DFT results

Compound & Symmetry & System & Method & Remark & Result & experiment \\
\hline
SrC$_{2}$N$_{2}$S$_{2}$ & C2/c & biaxial ε$_{∥}$ = -1%, (001) plane & DFT (r2SCAN) & - & a 9.917 Å; b-axis lattice constant 6.543 Å; c lattice constant 8.169 Å; density 2.554 g cm⁻³; mean nearest-neighbour distance 1.520 Å; shortest S nearest-neighbour distance 1.617 Å & SrC2N2S2 (C2/c): a = 9.855, b = 6.629, c = 8.196 Å (diffraction, on the paper's own axes) \\
FeCo2NiB2 & Cm & - & LAK & doubtful & V/N 9.2 A^3/atom & - \\
NbTaLi$_{2}$O$_{6}$ & Fm-3m & - & DFT-LDA & doubtful & hole effective mass (harmonic mean over directions) 1.846 m0 & - \\
ordered AlSe$_{0.5}$S$_{0.5}$ & Pmn2$_{1}$ & under uniaxial strain of +0.5% in the [001] direction & DFT (PBE) & - & a 3.748 Å; b-axis lattice constant 5.785 Å; c lattice constant 9.412 Å; density 2.686 g cm⁻³; mean nearest-neighbour distance 2.355 Å; shortest Se nearest-neighbour distance 2.436 Å & - \\
KNaTa2Se6 & P4/mmm & - & DFT (r2SCAN) & doubtful & mean density of states in a window of roughly ±0.2 eV centred on E$_{F}$ 0.333 states/eV per atom & - \\
SnGeSi$_{2}$O$_{8}$ & Cmm2 & under uniaxial strain of +2.4% in the [100] direction & DFT (PBEsol) & - & V/N 9.4 A^3/atom & - \\
LaKSiS$_{4}$ & P2$_{1}$/m & under uniaxial strain of -0.5% in the [100] direction & DFT (PBEsol) & - & E$_{strained}$ − E$_{unstrained}$ 0.089 meV per atom; longitudinal stress in uniaxial tension (+) or compression (−) -0.181 GPa & - \\
GaMo$_{6}$As & Pm-3 & - & DFT (PBE) & - & V/N 15.3 A^3/atom & - \\
GeSSe & - & two-dimensional structure & HSE06@PBE & - & theoretical bandgap energy 0.72 eV & - \\
Rb$_{2}$MoO$_{4}$ (dirubidium molybdate) & C2/m & under uniaxial strain of +0.75% in the [100] direction & DFT (PBEsol) & - & largest Rb–ligand distance in the first coordination shell 3.268 Å; ⟨ε$_{⊥}$⟩ -0.229 % & - \\
GaIn$_{2}$Sc$_{3}$N$_{6}$ & C2/m & - & DFT (PBE) & doubtful: it includes the strain energy of another functional's geometry & ΔH$_{f}$ -0.79 eV per atom & - \\
SnK$_{4}$S$_{4}$ & P-43m & - & DFT (PBEsol) & - & lowest ω$_{opt}$(Γ) (< 0 if imaginary) 45.15 cm-1; relative permittivity ε$_{r}$ (electronic contribution, averaged over directions) 3.702; directionally averaged long-wavelength refractive index 1.924; birefringence Δn (n$_{e}$ − n$_{o}$) 0.000 & - \\
ordered Co$_{2}$Ge$_{0.75}$Si$_{0.25}$ & Pmm2 & - & DFT (PBEsol) & - & density 9.108 g cm⁻³; mean nearest-neighbour distance 2.315 Å; a 3.922 Å; b-axis lattice constant 4.906 Å; c lattice constant 6.797 Å; average first-shell bond length around the Co site 2.513 Å & - \\
MoReS$_{2}$Te$_{2}$ & P3m1 & - & PBE+D3(BJ) & - & V/N 20.3 A^3/atom & - \\
cubic trilithium antimonide & - & ε$_{biax}$ = +2.4% in the (111) plane, all other strains zero & MACE-MPA-0 (machine-learned potential) & - & E$_{strained}$ − E$_{unstrained}$ 6.056 meV per atom; average in-plane stress (σ$_{xx}$ + σ$_{yy}$)/2 (tensile > 0) 2.182 GPa & - \\
In3GaP4 & P-43m & - & DFT (PBEsol) & - & Poisson's ratio (Voigt–Reuss–Hill average) 0.283; theoretical Vickers hardness (H$_{v}$, empirical model) 5.395 GPa; polycrystalline P-wave velocity 5.039 km/s; speed of sound (shear waves, polycrystal) 2.772 km/s; Debye temperature from elastic constants 318.8 K & - \\
CdNiPt$_{2}$ & C2/m & biaxial ε$_{∥}$ = +1%, (010) plane & LDA (VWN) & - & theoretical bandgap energy 0.00 eV & - \\
Hf$_{2}$CaO$_{5}$ & Cmcm & biaxial ε$_{∥}$ = -1.5%, (001) plane & DFT (r2SCAN) & - & largest Hf–ligand distance in the first coordination shell 2.283 Å; relative change in the (001) interplanar spacing 1.305 % & - \\
TaK$_{2}$SbO$_{6}$ & Fm-3m & - & SevenNet-l3i5 (machine-learned potential) & without LO-TO splitting & highest-frequency Γ mode without LO–TO splitting 850 cm-1 & - \\
Y2ScAlO6 & P-6m2 & at 1.5 GPa & hybrid DFT (HSE06) & - & theoretical bandgap energy 4.91 eV & - \\
ordered Sn$_{0.75}$Si$_{0.25}$O$_{2}$ & R-3 & biaxial ε$_{∥}$ = +1.6%, (0001) plane & vdW-DF2 & - & theoretical minimum vertical band gap 1.041 eV & - \\
Mo$_{2}$WTaSe$_{8}$ & Pmm2 & biaxial ε$_{∥}$ = +1.2%, (010) plane & PBE+D3(BJ) & - & V/N 20.5 A^3/atom & - \\
TiRuBi$_{2}$O$_{6}$ & R-3 & - & DFT (PBE) & - & average electron effective mass 0.27 m0 & - \\
Fe$_{6}$TaSi$_{6}$ & P6/mmm & - & DFT (r2SCAN) & not the ground state & mean density of states in a window of roughly ±0.4 eV centred on E$_{F}$ 0.495 states/eV per atom; spin polarization P close to the Fermi level -23.52 %; largest atomic spin magnetic moment 2.208 Bohr magnetons & - \\
ordered Hf$_{0.25}$Zr$_{0.75}$O$_{2}$ & P-4m2 & under uniaxial strain of -0.8% in the [001] direction & DFT (PBE) & - & a 3.612 Å; c lattice constant 10.43 Å; density 7.079 g cm⁻³; mean nearest-neighbour distance 2.077 Å; shortest Hf nearest-neighbour distance 2.077 Å; largest Hf–ligand distance in the first coordination shell 2.077 Å & - \\
ZB indium(III) phosphide & - & - & DFT (PBE) & - & theoretical bandgap energy 0.67 eV & band gap 1.34 eV (zinc blende, 300 K) \\
ordered Sc$_{0.5}$In$_{0.5}$N & R-3m & biaxial ε$_{∥}$ = +1.2%, (0001) plane & DFT (PBEsol) & - & E$_{strained}$ − E$_{unstrained}$ 4.378 meV per atom; average in-plane stress (σ$_{xx}$ + σ$_{yy}$)/2 (tensile > 0) 5.036 GPa & - \\
Hf3V2N5 & Immm & on the lattice of Hf3Zr2N5 & DFT-LDA & - & mean density of states in a window of roughly ±0.2 eV centred on E$_{F}$ 0.676 states/eV per atom & - \\
VWN2 & Pmm2 & +2.4% biaxial strain in the (001) plane & DFT (PBE) & - & V/N 9.9 A^3/atom & - \\
TiSi$_{2}$C$_{3}$ & P3m1 & under uniaxial strain of +3% in the [0001] direction & PET-OMat-S (machine-learned potential) & - & V/N 11.6 A^3/atom & - \\
Ge5Si3 & P3m1 & +0.5% biaxial strain in the (0001) plane & HSE06@PBE & - & theoretical minimum vertical band gap 0.860 eV & - \\
MoN (molybdenum mononitride) & F-43m & - & DFT (PBE) & - & V/N 12.6 A^3/atom & MoN (P63mc): volume 10.01 Å³/atom (diffraction) \\